DFT results

With PBE, we obtain for Ge substituting for As in GaAlAsSb (R3m) (1 in 7) a lattice constant a of 4.206 Å, a lattice constant c of 20.92 Å, a mean distance from the doped site to its 4 nearest neighbours of 2.488 Å and a change in volume per atom of -0.044 %. Calculations on Nb(Hf) in Ni2HfSi2 (I4/mmm, #139) (substituted fraction x = 1/5) with PBEsol yield a lattice constant a of 3.678 Å, a lattice constant c of 9.686 Å, a mean distance from the doped site to its 16 nearest neighbours of 2.937 Å and a change in volume per atom of -0.879 %. With PBEsol, we obtain for ZnHgSe2 (P3m1, #156) a lattice constant a of 4.139 Å, a lattice constant c of 6.871 Å, a density of 6.905 g/cm³, a mean distance to the nearest neighbour of 2.499 Å and a shortest distance between two atoms of 2.439 Å. Calculations on Bi3AuGa2 (P6/mmm, #191) with PBEsol yield a lattice constant a of 5.436 Å, a lattice constant c of 5.814 Å, a density of 10.75 g/cm³, a mean distance to the nearest neighbour of 2.907 Å and a shortest distance between two atoms of 2.907 Å. Calculations on Ga3As2Sb (Imm2) with PBE yield a lattice constant a of 4.182 Å, a lattice constant b of 12.55 Å, a lattice constant c of 5.919 Å, a density of 5.138 g/cm³, a mean distance to the nearest neighbour of 2.527 Å and a mean distance from Ga to its 4 nearest neighbours of 2.564 Å. Calculations on Sb2Te3 (R-3m, #166) with PBE+D3(BJ) yield a lattice constant a of 4.275 Å and a lattice constant c of 29.82 Å. In the lab, it shows a = 4.267, c = 30.468 Å (rhombohedral layered tetradymite type, 300 K, hexagonal setting, powder XRD). With PBE+D3(BJ), we obtain for ScBiSTe2 (R3m, #160) a lattice constant a of 4.044 Å, a lattice constant c of 29.08 Å, a density of 6.545 g/cm³, a mean distance to the nearest neighbour of 2.845 Å and a mean spacing of the layers of 9.695 Å. Calculations on F(O) (site 3 of 4) in ZnCdMg6O8 (P2/m, #10) (6.25% F-doped) with r2SCAN yield a lattice constant a of 5.287 Å, a lattice constant b of 3.021 Å, a lattice constant c of 10.22 Å, a mean distance from the doped site to its 6 nearest neighbours of 2.241 Å and a change in volume per atom of 2.720 %. Calculations on P(Si) in Si4GeC3 (P-43m, #215) (25% P-doped) with PBEsol yield a lattice constant a of 4.633 Å, a mean distance from the doped site to its 4 nearest neighbours of 1.978 Å and a change in volume per atom of -2.010 %. Calculations on Cs(Ba) in Zn2Mg2BaSi3 (P-4m2, #115) (substituted fraction x = 1/4) with PBEsol yield a lattice constant a of 4.477 Å, a lattice constant c of 8.157 Å, a mean distance from the doped site to its 16 nearest neighbours of 3.421 Å and a change in volume per atom of 1.084 %. Calculations on Ti2SiTe6 (C2/m) with PBE yield a lattice constant a of 20.27 Å, a lattice constant b of 3.739 Å, a lattice constant c of 6.701 Å, a density of 5.816 g/cm³, a mean distance to the nearest neighbour of 2.750 Å and a β of the conventional cell of 90.97 °. With r2SCAN, we obtain for ZrHfSe4 (R-3m, #166) a lattice constant a of 4.995 Å, a lattice constant c of 18.53 Å, a density of 7.285 g/cm³, a mean distance to the nearest neighbour of 2.668 Å and a shortest distance between two atoms of 2.643 Å. Calculations on a sheet of GeSb2Se2Te2 with rVV10 yield a lattice constant a of 4.176 Å and a height between the outermost atoms of 11.01 Å. With r2SCAN, we obtain for F(O) in ZrO2 (P42/nmc, #137) (substituted fraction x = 1/16) a lattice constant a of 3.623 Å, a lattice constant c of 5.192 Å, a mean distance from the doped site to its 2 nearest neighbours of 2.166 Å and a change in volume per atom of 0.463 %. Calculations on Si(B) in GaBNSb (R3m, #160) (substituted fraction x = 1/7) with rev-vdW-DF2 yield a lattice constant a of 3.553 Å, a lattice constant c of 17.57 Å, a mean distance from the doped site to its nearest neighbour of 1.769 Å and a change in volume per atom of 4.060 %. Calculations on VNbCO (R3m, #160) with r2SCAN yield a lattice constant a of 3.066 Å, a lattice constant c of 15.34 Å, a density of 6.856 g/cm³, a mean distance to the nearest neighbour of 2.098 Å and a shortest distance between two atoms of 1.984 Å.